Simulation summary

According to GW (G0W0 from PBE), rock-salt CaS (space group Fm-3m) (-1.2% uniaxial strain along [001]) has a calculated bandgap energy of 3.99 eV. When unstrained CaS (Fm-3m) is measured, the band gap is 4.43 eV. At the MS2 level, GaBP2 (space group P-4m2) shows a calculated bandgap energy of 0.83 eV. According to PBE+D3(BJ), cubic zinc telluride (under biaxial strain of +0.8% in the (001) plane) has a calculated bandgap energy of 1.24 eV. In the lab, unstrained ZnTe (F-43m) shows a band gap of 2.28 eV (298 K). At the DFT (PBEsol) level, SnPb2S2Se (space group I4/mmm) shows a calculated bandgap energy of 0.00 eV. At the HSE06@PBE level, antifluorite sodium oxide (at 10 GPa) shows a calculated bandgap energy of 4.16 eV. At the revTPSS level, beryllium telluride (BeTe) (space group F-43m) shows a calculated bandgap energy of 2.01 eV. In the lab, it shows a band gap of 2.8 eV. According to HSE03, Cu2O (space group Pn-3m) (+1.5% uniaxial strain along [001], other dimensions held) has a calculated bandgap energy of 1.77 eV. Experimentally, unstrained Cu2O (cubic, Pn-3m) has a band gap of 2.17 eV (298 K). At the HSE06@PBE level, sphalerite zinc selenide (under biaxial strain of -1.6% in the (001) plane) shows a calculated bandgap energy of 2.40 eV. In experiments on unstrained ZnSe (zincblende, F-43m), the band gap is 2.67 eV. According to HSEsol, laurite (ruthenium disulfide) has a calculated bandgap energy of 1.48 eV. Experiment gives RuS2 (Pa-3) a band gap of 1.3 eV (indirect). At the r2SCAN meta-GGA level, TiMoCu2 (space group P-6m2) (on the lattice of TiTaCu2) shows a calculated bandgap energy of 0.00 eV. According to HSE06@PBE, rock-salt potassium bromide (space group Fm-3m) has a calculated bandgap energy of 5.59 eV. Experiment gives it a band gap of 7.49 eV (NaCl structure). According to HSE06 hybrid DFT, Ga3N2Sb (space group I-4m2) has a calculated bandgap energy of 0.00 eV. At the revPBE level, SrGaGeH (space group P3m1) shows a calculated bandgap energy of 0.54 eV. At the PBE0@PBE level, rhombohedral yttrium oxyfluoride shows a calculated bandgap energy of 7.59 eV. Measurements on it find a band gap of 7.2 eV (powder). According to HSE06@PBE, Sn3SiC4 (space group P-43m) has a calculated bandgap energy of 2.39 eV. According to HSE06 hybrid DFT, Ba2CuO2Br (space group R-3m) has a calculated bandgap energy of 3.87 eV. At the GLLB-SC level, Cd2SeS (space group Cm) shows a calculated bandgap energy of 1.88 eV. According to HSE06 hybrid DFT, Al2BP3 (space group P3m1) (-2.4% biaxial strain in the (0001) plane) has a calculated bandgap energy of 1.24 eV. At the DFT-LDA level, Na7LiS4 (space group P-43m) shows a calculated bandgap energy of 2.66 eV. At the r2SCAN+D3(BJ) level, HgTe (space group F-43m) shows a calculated bandgap energy of 0.00 eV. In experiments on HgTe (F-43m), the band gap is 0.0 eV (zincblende, 298 K, zero-gap, direct). At the HSE06@PBE level, Al4P3As (space group P-4m2) shows a calculated bandgap energy of 2.08 eV. At the DFT (PBEsol) level, NiAs-type PtSn (space group P63/mmc) (at 6 GPa) shows a calculated bandgap energy of 0.00 eV. Measurements on PtSn (B8_1, P63/mmc) at ambient pressure find a band gap of 0 eV (a metal, no gap). At the PBEsol+D3(BJ) level, rutile SnO2 (space group P42/mnm) shows a calculated bandgap energy of 0.67 eV. When it is measured, the band gap is 3.6 eV (300 K, optical). At the WC level, TiNiGe (space group F-43m) (in the TiNiSb lattice) shows a calculated bandgap energy of 0.55 eV. At the PBE0@PBE level, zinc-blende cadmium selenide (space group F-43m) (under biaxial strain of +1.6% in the (111) plane) shows a calculated bandgap energy of 1.93 eV. As measured, unstrained CdSe (zincblende, F-43m) has a band gap of 1.7 eV (300 K). At the rev-vdW-DF2 level, cristobalite-type boron arsenate shows a calculated bandgap energy of 4.12 eV. According to DFT (PBE), ScGaN2 (space group P3m1) (under biaxial strain of +2% in the (0001) plane) has a calculated bandgap energy of 1.58 eV. According to GW (G0W0 from PBE), Mg3PbSe4 (space group P-43m) has a calculated bandgap energy of 2.38 eV. According to GW (G0W0 from PBE), lanthanum yttrium oxide (LaYO3) (space group P-6m2) has a calculated bandgap energy of 3.21 eV. According to DFT (PBE), TiMoN (space group P3m1) has a calculated bandgap energy of 0.00 eV. At the DFT-LDA level, rutile ruthenium dioxide (ε_[001] = -1%, uniaxial) shows a calculated bandgap energy of 0.00 eV. When unstrained RuO2 (rutile, P42/mnm) is measured, the band gap is 0 eV (metallic, no gap). According to r2SCAN meta-GGA, rock-salt scandium phosphide (at 4 GPa) has a calculated bandgap energy of 0.00 eV. Measurements on ScP (Fm-3m) at ambient pressure find a band gap of 1.1 eV.